| Compound | Space group | System | Theory | Remark | Result | lab value |
|---|---|---|---|---|---|---|
| MgAg2SiS4 | I-42m, no. 121 | - | SCAN+rVV10 | - | formation energy -0.79 eV/atom | - |
| TaW5 | Cmmm, no. 65 | [001] axis strained uniaxially by -1.2% | r2SCAN meta-GGA | - | volume 16.1 Å³/atom | - |
| AsO2 | P21, no. 4 | - | r²SCAN+D3(BJ) | - | highest zone-centre vibration of the computed cell 848.2 cm⁻¹ | - |
| CsRbAsBr5 | Imm2 | - | DFT-LDA | doubtful: it includes the strain energy of another functional's geometry | energy of mixing from Cs2AsBr5 and Rb2AsBr5 in the I4mm structure 2.891 meV/atom | - |
| RbIn2ClBr2 | I4/mmm | - | HSE06 hybrid DFT | - | electron effective mass 0.40 m_e | - |
| stannite Cu2ZnSiTe4 | I-42m | at 3 GPa | r2SCAN meta-GGA | - | lowest optical phonon at the zone centre (negative if imaginary) 52.90 cm⁻¹ | - |
| Rb2MoF4Br2 | I4/mmm | - | HISS | - | calculated band gap 3.61 eV | - |
| SnGeTe3 | R-3, no. 148 | - | rVV10 | - | calculated band gap 0.00 eV | - |
| YInH6 | R-3m, no. 166 | - | HSE12s | - | calculated band gap 0.00 eV | - |
| Pt2Ge3SeTe4 | Imm2, no. 44 | - | HSE06 hybrid DFT | - | volume 22.9 Å³/atom | - |
| CsRb3Cu2O4 | Amm2, no. 38 | - | BEEF-vdW | - | magnetic moment 0.20 μB/atom | - |
| YMnIr2Al | I-4m2, no. 119 | - | r2SCAN meta-GGA | not the ground state | density of states within about 0.2 eV of the Fermi level 0.523 states/eV per atom; spin polarisation near the Fermi level -11.38 %; largest spin moment on one atom 3.693 μB | - |
| PbNbNO2 | I4cm, no. 108 | - | TM | - | volume 13.7 Å³/atom | - |
| rhombohedral WS2 | - | - | rev-vdW-DF2 | - | lowest optical phonon at the zone centre (negative if imaginary) 290.9 cm⁻¹; mean lattice thermal conductivity at 300 K 120.2 W/(m K); lattice thermal conductivity across the c axis at 300 K 178.7 W/(m K); mean lattice thermal conductivity at 300 K with a single isotope of each element 164.8 W/(m K) | WS2 (P63/mmc): thermal conductivity = 53 W/(m K) (bilayer), thermal conductivity = 124 W/(m K) (in the basal plane, 295 K) |
| Ta2Nb3HfC6 | P3m1, no. 156 | - | r2SCAN meta-GGA | - | density 10.83 g/cm³; mean distance to the nearest neighbour 2.242 Å; lattice constant a 3.182 Å; lattice constant c 15.59 Å; mean distance from the Hf site to its 6 nearest neighbours 2.290 Å | - |
| PtSi2 | Pnnm, no. 58 | - | r2SCAN meta-GGA | - | volume 16.0 Å³/atom | - |
| YInCu2O4 | P2/m | - | DFT (PBEsol) | - | volume 14.4 Å³/atom | - |
| Cd2YPO6 | R-3, no. 148 | - | r2SCAN meta-GGA | - | formation energy -2.19 eV/atom | - |
| Li3Ga | Fm-3m, no. 225 | biaxially strained by -3.6% in the (110) plane | DFT-LDA | without LO-TO splitting | highest zone-center phonon 454 cm-1 | - |
| InGaTe2 | R3m | - | HSE06+D3(BJ) | - | lowest optical phonon at the zone centre (negative if imaginary) 22.62 cm⁻¹ | - |
| Hf4FeNi | P4/mmm, no. 123 | - | HSE12 | without LO-TO splitting | highest zone-center phonon 213 cm-1 | - |
| SbCrO3 | R3c, no. 161 | - | r2SCAN meta-GGA | - | volume 12.4 Å³/atom | - |
| In3AlN2P2 | Amm2, no. 38 | - | PET-OMAD-S (machine-learned potential) | - | highest zone-centre vibration of the computed cell 493.0 cm⁻¹ | - |
| CaLaPtCu | Amm2, no. 38 | - | r²SCAN+rVV10 | - | density of states within about 0.2 eV of the Fermi level 0.676 states/eV per atom; mean Fermi velocity 3.884 10⁵ m/s | - |
| Li2ZnScInSe4S | Cm, no. 8 | - | r²SCAN+D3(BJ) | - | calculated band gap 2.40 eV | - |
| Ba2SrAs2 | P-3m1, no. 164 | - | DFT (PBEsol) | - | lowest optical phonon at the zone centre (negative if imaginary) 70.01 cm⁻¹; mean lattice thermal conductivity at 300 K 0.982 W/(m K); lattice thermal conductivity across the c axis at 300 K 0.973 W/(m K); lattice thermal conductivity along the c axis at 300 K 1.001 W/(m K); mean lattice thermal conductivity at 300 K with a single isotope of each element 0.983 W/(m K) | - |
| BP | P42/mnm, no. 136 | - | DFT (PBEsol) | - | lowest optical phonon at the zone centre (negative if imaginary) 85.21 cm⁻¹ | - |
| CoNi3 | R-3m, no. 166 | biaxially strained by +0.8% in the (0001) plane | r2SCAN meta-GGA | - | lowest optical phonon at the zone centre (negative if imaginary) 105.8 cm⁻¹ | - |
| Mg2Sb2Se3SI2 | Cm, no. 8 | - | vdW-DF | - | formation energy -0.90 eV/atom | - |
| gamma-P3N5 | Imm2 | -1% uniaxial strain along [100] | r2SCAN meta-GGA | - | lattice constant a 2.585 Å; lattice constant b 12.90 Å; lattice constant c 4.426 Å; density 3.666 g/cm³; mean distance to the nearest neighbour 1.658 Å; shortest distance from N to its first shell of neighbours 1.564 Å | P3N5 (Imm2): a = 2.613 Å (powder XRD, on the paper's own axes); unstrained P3N5 (γ, Imm2): density = 3.65 g/cm³ |
| Sr2CuZnO4 | P4/mmm, no. 123 | - | CHGNet 0.3.0 (machine-learned potential) | without LO-TO splitting | highest zone-center phonon 628 cm-1 | - |
| ZrSe2 | I-42d | - | r2SCAN meta-GGA | - | static dielectric constant 8.3 | - |